Simulation summary

Crystal & Symmetry & System & Functional & Remark & Result & observed \\
\hline
β-Ga₂O₃ & - & - & PBEsol & - & volume 10.6 Å³/atom & volume = 10.44 Å³/atom (273 K, diffraction) \\
β-SiZr(001) surface & - & slab thickness = 17.0 Å & LDA & - & calculated band gap 0.00 eV & bulk SiZr (phase not stated): band gap = 0 eV (metallic, no gap) \\
CaIn₂Si₂ & P2 & As-for-Si substitution (5-fold site), 1/12 substitution & PBEsol & - & lattice constant a 4.430 Å; lattice constant b 7.101 Å; lattice constant c 4.353 Å; mean distance from the doped site to its 5 nearest neighbours 2.781 Å; change in volume per atom 0.967 % & - \\
hexagonal Na₃Sb & - & - & revTPSS & - & calculated band gap 0.64 eV & band gap = 1.1 eV (hexagonal, n-type photocathode) \\
AlInMg₂O₁₀P₂ & P2₁ & - & HSE06@PBE & - & calculated widest gap near the Fermi level 5.686 eV; calculated gap between filled and empty levels 5.686 eV & - \\
rock-salt ClCs(001) surface & - & slab thickness = 3.4 Å & HSE06@PBE & - & calculated smallest direct gap 5.620 eV & bulk ClCs (Pm-3m): band gap = 8.1 eV \\
TiNbSi2 & Cmmm & - & PBEsol & - & lowest optical phonon at the zone centre (negative if imaginary) 63.05 cm⁻¹ & - \\
GeSi₃ & P2/m & Al-for-Si substitution (next to 4 Si), 1/24 substitution & PBEsol & - & lattice constant a 6.429 Å; lattice constant b 3.876 Å; lattice constant c 6.707 Å; mean distance from the doped site to its 4 nearest neighbours 2.435 Å; change in volume per atom 0.764 % & - \\
O₄TaY & I4̄m2 & neutral O vacancy (next to 1 Ta and 2 Y), 30-atom simulation cell & r²SCAN & - & calculated gap between filled and empty levels 0.000 eV & - \\
GaInN₁₂Sc₄Y₆ & C2/m & - & MACE-MPA-0+D3(BJ) (machine-learned potential) & - & highest zone-centre vibration of the computed cell 646.9 cm⁻¹ & - \\
cubic K₃Sb & - & neutral K vacancy (next to 8 K), potassium-rich, 32 atoms/cell & PET-OMat-S (machine-learned potential) & - & formation energy 0.01 eV & - \\
MoP(101̄0) surface & P6₃/mmc & slab thickness = 8.3 Å & PBEsol & - & work function 4.82 eV & - \\
N₆Nb₅Ta & P6̄ & - & MACE-MPA-0 (machine-learned potential) & - & shear modulus (Hill average) 99.97 GPa; Young's modulus (Hill average) 272.3 GPa; highest zone-centre vibration of the computed cell 581.7 cm⁻¹; energy of mixing from TaN and NbN in the P-62m structure -6.050 meV/atom & - \\
C₂SiW & P3m1 & - & SCAN & doubtful: it includes the strain energy of another functional's geometry & formation energy 0.23 eV/atom & - \\
Sc4AlN5 & R-3m & C substituting for N (site 3 of 3), 1 in 20 & PBEsol & - & lattice constant a 3.112 Å; lattice constant c 38.06 Å; mean distance from the doped site to its 6 nearest neighbours 2.240 Å; change in volume per atom 0.563 % & - \\
Bi₄BrI₃ & Cm & - & PBE+D3(BJ) & - & lattice constant a 14.59 Å; lattice constant b 4.341 Å; lattice constant c 10.41 Å & - \\
AlB2-type B₂Sc & P6/mmm & - & PBEsol & - & density of states within about 0.4 eV of the Fermi level 0.287 states/eV per atom & - \\
MgZnO2 & R3m & (11-20) surface, 4.9 Å film & PBEsol & - & calculated smallest direct gap 2.229 eV & MgZnO2 (alloy, P63mc): band gap = 4.5 eV (film) \\
O₆SnSr₂Ti(100) surface & I4/m & slab thickness = 8.4 Å & PBEsol & - & mean distance to the nearest neighbour 2.036 Å; distance between the film's outermost nuclei 7.784 Å; shortest distance between two atoms 1.753 Å & - \\
Cu₂InLaO₄(010) surface & C2/m & slab thickness = 7.3 Å & SevenNet-l3i5 (machine-learned potential) & - & surface energy 0.56 J/m2 & - \\
Os₂Si₂Th(100) surface & I4/mmm & slab thickness = 8.4 Å & r²SCAN+SOC & - & density of states within about 0.2 eV of the Fermi level 0.623 states/eV per atom & - \\
Ag4AuCuSn6 & R-3 & - & PET-OMAD-S (machine-learned potential) & - & elastic constant C44 27.77 GPa; highest zone-centre vibration of the computed cell 194.2 cm⁻¹; Poisson's ratio (Hill average) 0.392; longitudinal speed of sound in a polycrystal 3.282 km/s; transverse speed of sound in a polycrystal 1.386 km/s; elastic Debye temperature 167.1 K & - \\
2H-WTe2 & P63/mmc & sheet, 3 layers & HSE06@PBE & - & electron affinity 3.41 eV & - \\
In3GaAl2N6 & P3m1 & neutral N vacancy (site 2 of 6), 36-atom cell & rev-vdW-DF2 & - & calculated widest gap near the Fermi level 0.486 eV; calculated gap between filled and empty levels 0.000 eV & - \\
full-Heusler Co₂SnTi(110) surface & - & slab thickness = 6.4 Å & MACE-MPA-0 (machine-learned potential) & - & surface energy 1.57 J/m2 & - \\
CrN₂Ti(110) surface & P4/mmm & slab thickness = 6.2 Å & HSE06 & doubtful: this k-mesh is coarse for a metal & work function 3.30 eV & - \\
ilmenite-type MgO₃Si & - & Li-for-Mg substitution, 1/8 substitution & PBEsol & - & lattice constant a 4.740 Å; lattice constant c 13.61 Å; mean distance from the doped site to its 6 nearest neighbours 2.144 Å; change in volume per atom -0.065 % & - \\
AsCo(001) surface & Pnma & slab thickness = 5.9 Å & LDA & doubtful: it includes the strain energy of another functional's geometry & surface energy 1.53 J/m2 & - \\
AlIn₂P₃ & P3m1 & Ge-for-P substitution (next to 1 Al and 3 In), 1/12 substitution & HSE06 & doubtful & calculated widest gap near the Fermi level 1.104 eV; net spin moment of the cell 0.000 μB; largest spin moment on one atom 0.000 μB & - \\
GeSi5N8 & Pm & Al substituting for Si (site 4 of 5), 1 in 10 & HSE06 & - & calculated widest gap near the Fermi level 4.913 eV; calculated gap between filled and empty levels 0.000 eV; largest spin moment on one atom 0.224 μB & - \\
C₄GeSi₃Sn₂ & P3m1 & N-for-C substitution (next to 3 Si and 1 Sn), 1/16 substitution & PBE & - & substitution energy 0.24 eV & - \\
MgHgS2 & R3m & under +1.5% of biaxial strain in the (0001) plane ({111} on the underlying cubic axes) & PBEsol & - & lattice constant a 4.158 Å; lattice constant c 19.50 Å & - \\